First-principles data

Compound; Symmetry; measured; Theory; Result
cubic GdAu; No. 221; volume = 23.19 Å³/atom (diffraction); r2SCAN meta-GGA; volume 23.7 Å³ per atom
monoclinic ordered Ta0.5Nb0.5O2; No. 4; -; HSE06 hybrid DFT; calculated band gap 1.12 eV
hexagonal potassium chromite; No. 194; -; r2SCAN+U; "shear modulus 79 GPa; Young's modulus 196 GPa"
trigonal Ga2Al4O9; No. 165; -; DD-r2SCANH with spin-orbit coupling; calculated band gap 8.38 eV